First-principles data

crystal & symmetry & case & measured & method & remark & result \\
\hline
rhombohedral Al3Cu4 & No. 148 & neutral H interstitial, 28-atom cell & - & rev-vdW-DF2 & - & mean density of states in a window of roughly ±0.4 eV centred on E_F 0.222 states/eV per atom \\
trigonal In3Rh2La3 & No. 157 & Hg replacing In, 1 in 9 & - & PET-OMAD-S (machine-learned potential) & - & substitution energy E_sub -0.2 eV \\
tetragonal Ni3La2P4 & No. 115 & neutral Ni vacancy (site 2 of 3), 36-atom cell, from the pure elements & - & r²SCAN & - & ΔE_f 0.9 eV \\
triclinic Ga3AlSr6As8 & No. 1 & - & - & PET-OMAD-S+D3(BJ) (machine-learned potential) & - & incompressibility 50 GPa \\
NbRh2Al3 & P4/mmm & (110) surface, 6.2 Å film & - & r2SCAN+SOC & - & workfunction 4.5 eV \\
orthorhombic La3PSe2 & No. 71 & - & - & PET-OMat-S (machine-learned potential) & - & lowest optical phonon frequency at Γ (imaginary shown as negative) 73.30 cm-1 \\
rhombohedral ordered InTe0.5Se0.5 & No. 166 & - & - & PBEsol & - & lowest optical phonon frequency at Γ (imaginary shown as negative) 80.59 cm-1 \\
Sc3ZrCo8 & R3m & neutral Sc vacancy (next to 12 Co, 3 Sc and 1 Zr), 36-atom cell & - & HSE06 & doubtful: the cells may be in different spin or electronic states, so their differences needn't come from the stated change & mean density of states in a window of roughly ±0.4 eV centred on E_F 0.362 states/eV per atom \\
orthorhombic Al4ZnAg3Sr2 & No. 21 & - & - & LDA & - & mean density of states in a window of roughly ±0.4 eV centred on E_F 0.470 states/eV per atom \\
half-Heusler IrNbGe & - & neutral antisite Ge on the Nb sublattice, 24-atom cell & - & PBEsol & doubtful: the moment doesn't fit the electron count, so bands are partly filled on this k-mesh & calculated largest eigenvalue gap in the neighborhood of the Fermi level 0.468 eV; calculated ε(lowest unoccupied) − ε(highest occupied) 0.000 eV \\
wolframite-type gallium tantalate & - & Ir replacing Ga, 25% Ir & undoped GaTaO4 (P2/c): band gap = 4.61 eV (powder, diffuse reflectance) & mBEEF & - & calculated largest eigenvalue gap in the neighborhood of the Fermi level 1.809 eV; calculated ε(lowest unoccupied) − ε(highest occupied) 1.809 eV \\
HfZrMo2O10 & P-1 & - & - & PBEsol & doubtful: it relaxed to a cell whose proportions differ from the given one's by over 8% & harmonic average of the effective mass of holes over crystal directions 0.621 m0; G_VRH 21.72 GPa; modulus of elasticity (Hill average) 54.65 GPa; ω_max(Γ) of the simulation cell 965.2 cm-1; ΔH_mix relative to ZrMoO5 (C2/c) and HfMoO5 (C2/c) -0.395 meV atom⁻¹; Poisson's ratio (Hill) 0.258 \\